Simulation summary

pyrochlore Ti₂Yb₂O₇ by PBE0 → local spin moment on Yb 0.97 Bohr magnetons [experimental value: ordered moment = 0.95 μB (for Yb, at 0.06 K, by neutron diffraction, on a powder)]
NaYbS2 in R-3m by HSE06+D3 → local spin moment on Yb 0.97 Bohr magnetons